GeZnSSe (P-6m2, no. 187), at 6 GPa / rev-vdW-DF2 / lattice constant a 3.695 Å / lattice parameter c 15.21 Å / density 4.599 g/cc / avg. NN distance rNN 2.377 Å / shortest bond length from Zn to its first coordination sphere 2.197 Å / distance from zinc to the furthest atom in its first coordination sphere 2.197 Å
Tl2In2IClBr2 (P4mm) / PBE / lattice constant a 5.760 Å / lattice parameter c 8.456 Å / density 5.685 g/cc / avg. NN distance rNN 3.269 Å
ordered Ge0.625Si0.375 (P3m1, no. 156) / PBEsol / lattice constant a 3.944 Å / lattice parameter c 12.93 Å / density 4.263 g/cc / avg. NN distance rNN 2.403 Å / shortest bond length from Ge to its first coordination sphere 2.412 Å / distance from germanium to the furthest atom in its first coordination sphere 2.473 Å
GaAlNP (Pm, no. 6) / PBEsol / lattice constant a 5.815 Å / unit-cell parameter b 3.472 Å / lattice parameter c 6.037 Å / density 3.861 g/cc / avg. NN distance rNN 2.039 Å / cell angle beta (conventional cell) 90.19 deg
PtCu6 (R-3m), -3% biaxial strain in the (0001) plane / r2SCAN / lattice constant a 2.538 Å / lattice parameter c 44.55 Å / density 11.55 g/cc / avg. NN distance rNN 2.527 Å / shortest bond length from Pt to its first coordination sphere 2.538 Å / distance from platinum to the furthest atom in its first coordination sphere 2.700 Å
CuAu-ordered GaP0.5As0.5, +0.5% biaxial strain in the (001) plane / PBE / lattice constant a 3.997 Å / lattice parameter c 5.600 Å / density 4.554 g/cc / avg. NN distance rNN 2.426 Å / shortest bond length from P to its first coordination sphere 2.411 Å / distance from phosphorus to the furthest atom in its first coordination sphere 2.411 Å
Zr2CN (R-3m, no. 166), +1% biaxial strain in the (0001) plane / r2SCAN / lattice constant a 3.321 Å / lattice parameter c 16.04 Å / density 6.778 g/cc / avg. NN distance rNN 2.333 Å / shortest bond length from Zr to its first coordination sphere 2.329 Å / distance from zirconium to the furthest atom in its first coordination sphere 2.345 Å
PdNi3Ge4 (Pm, no. 6), at 3 GPa / PBE / lattice constant a 5.474 Å / unit-cell parameter b 3.494 Å / lattice parameter c 5.927 Å / density 8.394 g/cc / avg. NN distance rNN 2.383 Å / shortest bond length from Ni to its first coordination sphere 2.319 Å
Sn2GeSiO8 (Cmmm, no. 65), -1% biaxial strain in the (010) plane / PBEsol / lattice constant a 6.299 Å / unit-cell parameter b 6.507 Å / lattice parameter c 5.961 Å / density 6.336 g/cc / avg. NN distance rNN 1.849 Å / shortest bond length from O to its first coordination sphere 1.767 Å
ordered Sn0.5Ge0.5Te (P4/mmm, no. 123) / r2SCAN / lattice constant a 4.371 Å / lattice parameter c 6.180 Å / density 6.279 g/cc / avg. NN distance rNN 3.090 Å / shortest bond length from Te to its first coordination sphere 3.090 Å / distance from tellurium to the furthest atom in its first coordination sphere 3.091 Å
Ba3ZrSn2O9 (Cmmm, no. 65), -1.5% biaxial strain in the (001) plane / PBE / lattice constant a 5.845 Å / unit-cell parameter b 17.53 Å / lattice parameter c 4.259 Å / density 6.731 g/cc / avg. NN distance rNN 2.243 Å / shortest bond length from Ba to its first coordination sphere 2.896 Å
MgSnN2 (P3m1, no. 156), -1% biaxial strain in the (0001) plane / PBE / lattice constant a 3.418 Å / lattice parameter c 5.632 Å / density 4.984 g/cc / avg. NN distance rNN 2.058 Å / shortest bond length from Sn to its first coordination sphere 2.008 Å / distance from tin to the furthest atom in its first coordination sphere 2.148 Å
galena (PbS) / r2SCAN / lattice constant a 5.967 Å / density 7.479 g/cc / avg. NN distance rNN 2.984 Å; vs expt.: a = 5.91 Å (rock-salt, 298 K), density = 7.57 g/cm³ (galena, 295.55 K, natural galena)
AgSn2 (I4/mmm) / PBEsol / lattice constant a 3.223 Å / lattice parameter c 13.24 Å / density 8.338 g/cc / avg. NN distance rNN 3.016 Å
Ga2AlBAs4 (Pm, no. 6), at 6 GPa / PBE / lattice constant a 5.453 Å / unit-cell parameter b 3.779 Å / lattice parameter c 7.637 Å / density 5.032 g/cc / avg. NN distance rNN 2.250 Å / shortest bond length from B to its first coordination sphere 2.074 Å
GaAlO3 (Cm, no. 8), -1% biaxial strain in the (001) plane / PBEsol / lattice constant a 11.92 Å / unit-cell parameter b 2.954 Å / lattice parameter c 5.772 Å / density 4.871 g/cc / avg. NN distance rNN 1.823 Å / shortest bond length from O to its first coordination sphere 1.774 Å
MnFe2Pt4Ni5 (P4mm), -1.5% uniaxial strain along [001] / PBEsol / lattice constant a 3.775 Å / lattice parameter c 10.44 Å / density 13.84 g/cc / avg. NN distance rNN 2.527 Å / shortest bond length from Pt to its first coordination sphere 2.605 Å / distance from platinum to the furthest atom in its first coordination sphere 2.669 Å
Ru3Co6Cu5 (P3m1, no. 156), -0.5% uniaxial strain along [0001] / PBEsol / lattice constant a 2.558 Å / lattice parameter c 28.34 Å / density 10.07 g/cc / avg. NN distance rNN 2.472 Å / shortest bond length from Co to its first coordination sphere 2.398 Å / distance from cobalt to the furthest atom in its first coordination sphere 2.558 Å
BaSrFeBiO6 (F-43m) / PBEsol / lattice constant a 8.185 Å / density 7.096 g/cc / avg. NN distance rNN 2.113 Å
ordered Mg0.25Zn0.75O (P3m1, no. 156) / PBEsol / lattice constant a 3.251 Å / lattice parameter c 10.37 Å / density 4.978 g/cc / avg. NN distance rNN 1.973 Å / shortest bond length from Mg to its first coordination sphere 1.962 Å / distance from magnesium to the furthest atom in its first coordination sphere 1.985 Å
ordered In0.5Al0.5N (P3m1, no. 156) / PBEsol / lattice constant a 3.307 Å / lattice parameter c 5.449 Å / density 5.464 g/cc / avg. NN distance rNN 1.953 Å
Rb4Cd2CS2 (P4/mmm, no. 123), at 1.5 GPa / PBE / lattice constant a 4.988 Å / lattice parameter c 10.43 Å / density 4.115 g/cc / avg. NN distance rNN 2.947 Å / avg. 1NN shell distance (Rb site) 3.505 Å
Cd3Zn3S4Se2 (P3m1, no. 156) / PBE / lattice constant a 4.071 Å / lattice parameter c 20.20 Å / density 4.694 g/cc / avg. NN distance rNN 2.452 Å
SrHfO3 (Imma, no. 74), -1.5% biaxial strain in the (001) plane / PBE / lattice constant a 5.758 Å / unit-cell parameter b 8.086 Å / lattice parameter c 5.909 Å / density 7.584 g/cc / avg. NN distance rNN 2.172 Å / shortest bond length from O to its first coordination sphere 2.079 Å; vs expt.: unstrained SrHfO3 (orthorhombic perovskite, Pnma): density = 7.6 g/cm³
Cd2MgZnS2Se2 (Fmm2, no. 42), -1.6% uniaxial strain along [010] / PBE / lattice constant a 8.293 Å / unit-cell parameter b 8.228 Å / lattice parameter c 11.90 Å / density 4.388 g/cc / avg. NN distance rNN 2.470 Å / shortest bond length from Se to its first coordination sphere 2.479 Å
AgAl5Se8 (F-43m) / PBE / lattice constant a 10.79 Å / density 4.620 g/cc / avg. NN distance rNN 2.508 Å
MoSi2-type Cr2Al / r2SCAN / lattice constant a 2.920 Å / lattice parameter c 8.642 Å / density 5.902 g/cc / avg. NN distance rNN 2.436 Å; vs expt.: a = 3.004, c = 8.637 Å (tetragonal), density = 5.633 g/cm³ (X-ray)
AgAsSe2 (R-3m, no. 166) / PBEsol / lattice constant a 3.868 Å / lattice parameter c 19.05 Å / density 6.874 g/cc / avg. NN distance rNN 2.727 Å; vs expt.: a = 3.915, c = 20.376 Å (diffraction)
HgZnSTe (P3m1), -0.75% biaxial strain in the (0001) plane / r2SCAN / lattice constant a 4.231 Å / lattice parameter c 13.95 Å / density 6.537 g/cc / avg. NN distance rNN 2.526 Å / shortest bond length from Hg to its first coordination sphere 2.552 Å / distance from mercury to the furthest atom in its first coordination sphere 2.815 Å
Mg2Co3Ni3C2 (P-4m2, no. 115) / LDA / lattice constant a 3.709 Å / lattice parameter c 7.449 Å / density 6.895 g/cc / avg. NN distance rNN 2.007 Å
SnWO5 (I4mm), at 15 GPa / PBEsol / lattice constant a 5.271 Å / lattice parameter c 8.085 Å / density 5.657 g/cc / avg. NN distance rNN 1.818 Å / shortest bond length from Sn to its first coordination sphere 1.927 Å / distance from tin to the furthest atom in its first coordination sphere 1.942 Å
NaCuO (I4/mmm) / PBEsol / lattice constant a 8.741 Å / lattice parameter c 4.700 Å / density 3.793 g/cc / avg. NN distance rNN 2.002 Å; vs expt.: a = 8.87, c = 4.67 Å (diffraction)